monoclinic lanthanum yttrium oxide [No. 8]
functional: PBE
unit-cell edge length a: 13.77 Å
cell length b: 3.775 Å
lattice parameter c: 9.103 Å
conventional unit cell angle β: 103.6 degrees

monoclinic Mg2Na2SbP [No. 8]
functional: r2SCAN
hole effective mass (harmonic mean over directions): 0.411 m₀
enthalpy of mixing ΔH_mix from the P63mc end members NaMgP and NaMgSb: 17.94 meV/atom

In2AlP2As [P3m1], (11-20) surface, 10.4 Å film
functional: SevenNet-0 (machine-learned potential)
surface energy per unit area: 0.55 J/m²

(1 0 0) monoclinic NbTiGeSi3 surface [No. 5], d_slab = 8.4 Å
functional: PET-OMAD-S (machine-learned potential)
surface energy per unit area: 1.92 J/m²

(11-20) rhombohedral SnGeSeTe surface [No. 160], d_slab = 6.3 Å
functional: LDA
electron affinity (EA): 4.31 eV

rhombohedral Cu2SeBr [No. 160]
functional: revPBE+SOC
average DOS within approximately ±0.4 eV of the Fermi level: 0.549 states/eV per atom

(0001) dhcp cobalt surface, d_slab = 14.1 Å
functional: PBE
surface energy per unit area: 2.07 J/m²
experiment: Co (Fm-3m): mean surface energy 2.282 J/m² (high temperature, near melting point)

CuAu-type GaInAs2, neutral V_In, calculated in a cell of 32 atoms
functional: r2SCAN
remark: doubtful
calculated width of the largest electronic gap close to EF: 0.290 eV
experiment: Ga0.5In0.5As (alloy): band gap 0.8 eV (polycrystal, 100 K, direct, n = 5e16 to 2.5e18 cm-3, photoconductivity)

monoclinic In2Sc3YP2N4 [No. 12]
functional: PBEsol
formation enthalpy: -0.94 eV/atom

hexagonal boron phosphide [No. 194], nanosheet, 2-layer
functional: rev-vdW-DF2
cleavage energy Ecl: 0.38 J/m²

(1 0 0) orthorhombic AuRbS surface [No. 63], d_slab = 16.5 Å
functional: r2SCAN
remark: doubtful: it includes the strain energy of another functional's geometry
surface energy per unit area: 0.21 J/m²

L12 Fe3Pt [Pm-3m]
functional: PBEsol
magnetic moment: 2.11 μB/atom
experiment: saturation moment per atom 2.15 μB

(11-20) hexagonal calcium hydride chloride surface [No. 194], d_slab = 5.8 Å
functional: PBE+D3(BJ)
remark: doubtful: it includes the strain energy of another functional's geometry
surface energy per unit area: 0.75 J/m²

WC-type TaC [P-6m2], (11-20) surface, 6.1 Å film
functional: PBEsol
average DOS within approximately ±0.2 eV of the Fermi level: 0.450 states/eV per atom

rhombohedral As2FeAlO6 [No. 160]
functional: PET-OMat-S (machine-learned potential)
Debye temperature derived from elastic moduli: 390.6 K

(1 1 0) orthorhombic TiHfSi4 surface [No. 22], d_slab = 4.3 Å
functional: PBE
E_vac − EF: 3.61 eV